{"formula": "α-AlO(OH)", "xc": "r2SCAN+rVV10", "calculated lowest direct bandgap [eV]": 6.62}
{"formula": "Ca3Fe2O5Cl2", "sg": "I4/mmm", "xc": "r²SCAN", "calculated lowest direct bandgap [eV]": 1.77, "measured": "band gap 2.08 eV (ellipsometry)"}
{"formula": "WSeS", "sg": "R3m", "xc": "PBE", "calculated lowest direct bandgap [eV]": 1.69, "measured": "WSeS (alloy, P63/mmc): optical gap 1.77 eV (1 layer, micro-photoluminescence peak)"}
{"formula": "SrAgSF", "sg": "P4/nmm", "xc": "HSE06", "calculated lowest direct bandgap [eV]": 2.32}